Simulation summary

We ran WC on PtAg3 (space group P63/mmc) (started as P63/mmc) (remark: doubtful: it includes the strain energy of another functional's geometry) and found that its E_form is 0.18 eV/atom.
We ran r2SCAN meta-GGA on Pb2ZrSnO6 (space group Pmm2) (-1% biaxial strain in the (001) plane) and found that its average electron effective mass is 0.35 m₀.
We ran r2SCAN meta-GGA on MnFe2MgN (space group P4/mmm, No. 123) (+2% biaxial strain in the (001) plane) (remark: doubtful: it relaxed to a cell whose proportions differ from the given one's by over 8%) and found that its volume is 12.4 Å^3/atom.
When VPt3Zn2 (space group P4/mmm, No. 123) (+0.8% biaxial strain in the (001) plane) is calculated with r2SCAN meta-GGA, the strain along the (001) plane normal is -0.972 %.
We ran r2SCAN+D3(BJ) on W2Mo2S2Te5Se (space group Cm, No. 8) (-1.5% biaxial strain in the (001) plane) and found that its direction-averaged hole mass mh (harmonic mean) is 1.145 m₀, its strain energy is 6.336 meV per atom and its mean in-plane stress σ∥ (positive = tensile) is -2.866 GPa.
When Hg3Be2Se4Te (space group Imm2, No. 44) is calculated with GGA-PBEsol, the calculated bandgap energy is 0.00 eV.
In experiments on ZrTe2 (P-3m1), the formation enthalpy is -294.1 kJ/mol, or -1.016 eV/atom (powder, 298.15 K, fluorine combustion calorimetry). We ran vdW-DF3-opt1 on ZrTe2 (space group R-3m) (remark: doubtful: it includes the strain energy of another functional's geometry) and found that its E_form is -0.90 eV/atom.
We ran GGA-PBEsol on Ge4SnO5 (space group I4, No. 79) and found that its direction-averaged hole mass mh (harmonic mean) is 1.444 m₀.
We ran HSE06 hybrid DFT on Cd3Sn3S4Se2 (space group C2/m, No. 12) (remark: doubtful: it includes the strain energy of another functional's geometry) and found that its E_form is -0.45 eV/atom.
We ran HSE06 hybrid DFT on Sc2BiS (space group R-3m) and found that its Debye temperature from elastic constants is 328.8 K.
When Cd3Zn5S6Te2 (space group P3m1, No. 156) (-0.8% biaxial strain in the (0001) plane) is calculated with HSE06 hybrid DFT, the lattice parameter along the a axis is 4.055 Å, the c-axis length is 26.91 Å, the volumetric mass density is 4.819 g/cc, the average distance from each atom to its closest neighbor is 2.426 Å, the shortest Te nearest-neighbour distance is 2.576 Å and the maximum first-shell Te–neighbour separation r_max is 2.811 Å.
We ran PET-OMat-S (machine-learned potential) on CuFeBi (space group P4/nmm) and found that its volume is 17.8 Å^3/atom.
We ran HSE06 hybrid DFT on Co2PdSe4 (space group P-1, No. 2) (C2/m order) and found that its density of states N(E) averaged over approximately EF ± 0.4 eV is 0.299 states/eV per atom.
When Cr2Zn2CoNi (space group Amm2) is calculated with DFT-LDA, the density of states N(E) averaged over approximately EF ± 0.2 eV is 0.513 states/eV per atom.
We ran DFT-LDA on Cu7Sn3 (space group C2/m, No. 12) (-1.5% uniaxial strain along [001]) and found that its density of states N(E) averaged over approximately EF ± 0.2 eV is 0.307 states/eV per atom.
When Ca2HfTiO6 (space group P4/mcc, No. 124) is calculated with evGW0@r2SCAN, the calculated bandgap energy is 5.16 eV.